Calculated properties

Q: What does PBEsol give for a V$_\text{Ni}^{0}$ center (site 2 of 3) in tetragonal CoNi$_3$CuAl$_5$ [P4mm, #99] (calculated in a cell of 40 atoms)?
A: The DOS within ~0.4 eV of E$_F$ is 0.417 states/eV per atom, the spin polarisation near the Fermi level is 2.91 %, the total spin magnetic moment of the cell is 1.142 μ_B and the highest spin magnetic moment among all atomic sites is 0.345 μ_B.

Task: estimate the r2SCAN result for the (100) surface plane of tetragonal PbTe$_3$ [P4/nmm, #129] (film 6.7 angstroms in thickness).
Answer: vacuum work function 4.8 eV

Task: estimate the BEEF-vdW result for Ta substituting for Ca in CaCo5 [P6/mmm] (1 in 6) (remark: doubtful: it includes the strain energy of another functional's geometry).
Answer: substitution energy E$_{sub}$ 0.1 eV

Task: estimate the PET-OMAD-S (machine-learned potential) result for a V$_\text{Se}^{0}$ center (site 2 of 3) in triclinic NaPSe$_3$ [P-1, #2] (relative to the pure elements, supercell of 30 atoms).
Answer: defect formation enthalpy ΔH$_f$ 0.7 eV

Q: What does PBEsol give for the (010) surface of RbNa2H3 [Immm] (9.5 Å film)?
A: The VBM depth below vacuum is 4.0 eV.

Q: What does optB88-vdW give for V3Al [Pm-3n]?
A: The net spin moment is 0.2 μB/atom.

Task: estimate the r2SCAN result for orthorhombic WRh$_5$ [Amm2, #38].
Answer: a-axis lattice constant 4.351 Å, lattice constant b 2.735 Å, unit cell dimension c 14.13 Å, mass density 13.80 g/cm^3, average nearest-neighbor distance 2.673 Å and smallest interatomic separation 2.665 Å

Task: estimate the HSE06 result for the (001) surface of MnNi5Zn6 [Immm] (16.9 Å film).
Answer: net spin moment 0.3 μB/atom

Q: What does PBEsol give for the (101) surface plane of tetragonal CaCo$_2$As$_2$ [I4/mmm, #139] (film 3.7 angstroms in thickness)?
A: The calculated band gap E$_g$ is 0.0 eV.

Q: What does r2SCAN give for a Ga$_\text{Al}$ center in tetragonal TaCu$_2$Al [P4mm, #99] (on 1 of 8 sublattice sites)?
A: The a-axis lattice constant is 2.829 Å, the unit cell dimension c is 6.917 Å, the average bond length at the dopant site (13 nearest neighbors) is 2.762 Å and the relative change in volume per atom is -0.035 %.

Q: What does HSE06 give for a Zn$_\text{In}^{0}$ center in orthorhombic YInZnS$_3$ [Cmcm, #63] (calculated in a cell of 36 atoms) (remark: doubtful: the cell's symmetry or starting geometry may have kept it from a lower structure)?
A: The mean outward relaxation of the nearest neighbours around the defect is -0.053 Å and the maximum host-atom displacement is 0.163 Å.

Task: estimate the N12 result for the (101) surface plane of tetragonal Ca$_5$Zn$_4$Ga [P4/mmm, #123] (film 10.6 angstroms in thickness).
Answer: vacuum work function 2.8 eV

Task: estimate the BEEF-vdW result for a V$_\text{Ga}^{0}$ center (4-fold site) in tetragonal Ba$_2$Zn$_4$Ga$_3$Si [P-4m2, #115] (calculated in a cell of 30 atoms).
Answer: DOS within ~0.4 eV of E$_F$ 0.440 states/eV per atom

Q: What does SevenNet-l3i5 (machine-learned potential) give for tetragonal Ba$_2$SrGaO [P4/mmm, #123]?
A: The elastic tensor component C$_{44}$ is 17.56 GPa, the Poisson's ratio (Hill) is 0.272, the longitudinal wave speed c$_L$ in a polycrystal is 3.220 km/s, the polycrystalline transverse sound velocity is 1.802 km/s and the θ$_D$^el is 188.6 K.

Q: What does r2SCAN give for the (010) surface plane of orthorhombic IrPTe [Pmn2$_1$, #31] (film 4.9 angstroms in thickness) (remark: doubtful)?
A: The vacuum work function is 4.9 eV.

Q: What does PBEsol give for a V$_\text{Ca}^{0}$ center in rhombohedral CaCuF$_6$ [R-3, #148] (calculated in a cell of 32 atoms)?
A: The DOS within ~0.4 eV of E$_F$ is 0.530 states/eV per atom, the spin polarisation near the Fermi level is 29.97 %, the total spin magnetic moment of the cell is 2 μ_B and the highest spin magnetic moment among all atomic sites is 0.472 μ_B.

Q: What does HISS give for triclinic Pd$_8$Al$_7$Ir [P1, #1] (near pair)?
A: The DOS within ~0.4 eV of E$_F$ is 0.265 states/eV per atom.

Task: estimate the r2SCAN result for substitutional vanadium on the Ta site (site 4 of 5) in orthorhombic Ta$_7$Mo [Pmmm, #47] (on 1 of 28 sublattice sites).
Answer: DOS within ~0.4 eV of E$_F$ 1.121 states/eV per atom

Task: estimate the HSE06 result for Bi substituting for As in CdSiPAs [I212121] (6.25% Bi).
Answer: a-axis lattice constant 5.773 Å, lattice constant b 5.868 Å, unit cell dimension c 10.77 Å, average bond length at the dopant site (4 nearest neighbors) 2.699 Å and relative change in volume per atom 1.021 %

Task: estimate the WC result for the (010) surface plane of monoclinic ordered InP$_{0.5}$Sb$_{0.5}$ [P2$_1$/m, #11] (film 5.5 angstroms in thickness).
Answer: DOS within ~0.2 eV of E$_F$ 0.547 states/eV per atom

Task: estimate the HSE06 result for the (110) surface plane of cubic TaIrZn$_2$ [F-43m, #216] (film 10.9 angstroms in thickness) (remark: doubtful).
Answer: vacuum work function 4.6 eV

Q: What does LDA give for the (010) surface plane of monoclinic ordered Sc$_{0.25}$In$_{0.25}$Ga$_{0.5}$N [C2/m, #12] (film 6.3 angstroms in thickness)?
A: The E$_{vac}$ − E$_{CBM}$ is 4.4 eV.

Q: What does OFR2 give for tetragonal Co$_2$AlGe [P4/mmm, #123]?
A: The DOS within ~0.4 eV of E$_F$ is 0.519 states/eV per atom.

Task: estimate the r2SCAN result for hexagonal MgYAl [P-62m, #189].
Answer: cell volume per atom 24 Å³/atom

Q: What does r2SCAN give for a B$_\text{i}^{0}$ center in tetragonal Ca$_2$Pt$_3$AuGe$_4$ [P-4m2, #115] (calculated in a cell of 30 atoms)?
A: The DOS within ~0.4 eV of E$_F$ is 0.386 states/eV per atom.

Task: estimate the r2SCAN+D3(BJ)-ATM+SOC result for the (111) surface plane of cubic Mg$_6$In$_2$N [Fm-3m, #225] (film 15.3 angstroms in thickness).
Answer: DOS within ~0.2 eV of E$_F$ 0.403 states/eV per atom

Q: What does HSE06 give for tetragonal ordered CuIn$_{0.5}$Al$_{0.5}$Te$_2$ [I-42m, #121]?
A: The a-axis lattice constant is 6.141 Å, the unit cell dimension c is 12.32 Å, the mass density is 5.570 g/cm^3, the average nearest-neighbor distance is 2.634 Å and the smallest interatomic separation is 2.603 Å.

Q: What does r2SCAN give for a V$_\text{Cl}^{0}$ center (8-fold site) in alpha-Y$_2$NCl$_3$ (calculated in a cell of 24 atoms) (remark: doubtful)?
A: The total spin magnetic moment of the cell is 0.111 μ_B and the highest spin magnetic moment among all atomic sites is 0.006 μ_B.

Q: What does r2SCAN give for Ir substituting for Co in Sc3CoAl5 [Amm2] (1 in 4)?
A: The DOS within ~0.4 eV of E$_F$ is 0.477 states/eV per atom.

Q: What does LDA give for the (001) surface plane of tetragonal LaVO$_4$ [I4$_1$/a, #88] (film 11.9 angstroms in thickness)?
A: The E$_{vac}$ − E$_{CBM}$ is 4.1 eV.

In experiments on SrZn2P2 (P-3m1), the smallest direct gap is 1.89 eV (powder, diffuse reflectance).
Task: estimate the r2SCAN+D4 result for tetragonal SrZn$_2$P$_2$ [I4/mmm, #139].
Answer: calculated minimum vertical band gap 0.922 eV

Q: What does r2SCAN give for a Pb$_\text{Ag}$ center in tetragonal Sc$_2$IrAg [P4/mmm, #123] (on 1 of 8 sublattice sites)?
A: The DOS within ~0.4 eV of E$_F$ is 0.552 states/eV per atom.